Task: estimate the PBEsol+D3(BJ) result for rhombohedral Li2Na2SeTe in R3m.
Answer: computed electronic band gap 2.07 eV

Task: estimate the LDA result for an isolated sheet of monoclinic NbS2Te2Zr in P2/m (number of layers: 1).
Answer: computed electronic band gap 0.00 eV

Q: What does revPBE give for WTiO4 in Cmmm?
A: The computed electronic band gap is 0.00 eV.

In the lab, InSe (R3m) shows a band gap of 1.67 eV (nanostructure, 3 layers, 300 K, Photoluminescence).
Task: estimate the HSE06@PBE result for an isolated sheet of gamma-indium monoselenide in R3m (number of layers: 1).
Answer: computed electronic band gap 2.29 eV

In the lab, AlAs (F-43m) shows a band gap of 2.16 eV (cubic, indirect).
Task: estimate the PBE result for cubic aluminum arsenide.
Answer: computed electronic band gap 1.49 eV

Task: estimate the rev-vdW-DF2 result for monoclinic As2CdS6Zn in C2.
Answer: computed electronic band gap 1.46 eV

In experiments on WS2 (monolayer 1H, P63/mmc), the optical gap is 2.1 eV (monolayer, 78 K, photoluminescence).
Q: What does r2SCAN+rVV10 give for a sheet of 2H-WS2 in P63/mmc (3 layers)?
A: The computed electronic band gap is 1.34 eV.

Q: What does HSE06@PBE give for the monoclinic GeO4Si(010) surface in P2_1/c (d_slab = 4.3 Å)?
A: The computed electronic band gap is 4.96 eV.